Calculated properties

compound	space group	case	method	result	experiment
NiAg	P4/mmm, no. 123	-	PET-OMat-S (machine-learned potential)	stiffness matrix element C44 73.61 GPa; polycrystalline Poisson's ratio ν (Hill average) 0.346; longitudinal sound velocity vl (polycrystalline) 4.426 km s⁻¹; transverse elastic wave velocity in the polycrystal 2.150 km s⁻¹; θD from elastic constants 297.6 K	-
Co₉Al₂Ge	P3̄m1, no. 164	-	SevenNet-l3i5 (machine-learned potential)	stiffness matrix element C44 46.66 GPa; polycrystalline Poisson's ratio ν (Hill average) 0.361; longitudinal sound velocity vl (polycrystalline) 5.280 km s⁻¹; transverse elastic wave velocity in the polycrystal 2.460 km s⁻¹; θD from elastic constants 366.4 K	-
Cs₂ClBr	R3̄m, no. 166	-	PET-OMat-S+D3(BJ) (machine-learned potential)	stiffness matrix element C44 9.86 GPa; polycrystalline Poisson's ratio ν (Hill average) 0.303; longitudinal sound velocity vl (polycrystalline) 2.389 km s⁻¹; transverse elastic wave velocity in the polycrystal 1.269 km s⁻¹; θD from elastic constants 118.6 K	-
AgCu₂Al	R3m, no. 160	-	EAM (force field)	stiffness matrix element C44 30.17 GPa; polycrystalline Poisson's ratio ν (Hill average) 0.375; longitudinal sound velocity vl (polycrystalline) 4.598 km s⁻¹; transverse elastic wave velocity in the polycrystal 2.055 km s⁻¹; θD from elastic constants 282.3 K	-
Sn₂CGe	P4̄m2, no. 115	-	PET-OMat-S (machine-learned potential)	stiffness matrix element C44 41.35 GPa; polycrystalline Poisson's ratio ν (Hill average) 0.296; Vickers hardness (empirical model) 4.675 GPa; longitudinal sound velocity vl (polycrystalline) 4.255 km s⁻¹; transverse elastic wave velocity in the polycrystal 2.290 km s⁻¹; θD from elastic constants 269.0 K	-
Hf₃VC₂N₂	R3m, no. 160	-	PET-OMAD-S (machine-learned potential)	stiffness matrix element C44 185.0 GPa; polycrystalline Poisson's ratio ν (Hill average) 0.230; longitudinal sound velocity vl (polycrystalline) 6.218 km s⁻¹; transverse elastic wave velocity in the polycrystal 3.682 km s⁻¹; θD from elastic constants 545.4 K	-
wurtzite AlSb	P63mc	on the lattice of GaSb	MACE-MPA-0 (machine-learned potential)	stiffness matrix element C44 22.52 GPa; polycrystalline Poisson's ratio ν (Hill average) 0.303; longitudinal sound velocity vl (polycrystalline) 4.553 km s⁻¹; transverse elastic wave velocity in the polycrystal 2.419 km s⁻¹; θD from elastic constants 259.9 K	unstrained AlSb (F-43m): Poisson's ratio 0.268 (isotropic average of measured elastic constants), longitudinal speed of sound 4.91 km/s, transverse speed of sound 2.84 km/s, Debye temperature 292 K
PbGeCSi	P3m1	-	PET-OMAD-S (machine-learned potential)	stiffness matrix element C44 38.40 GPa	-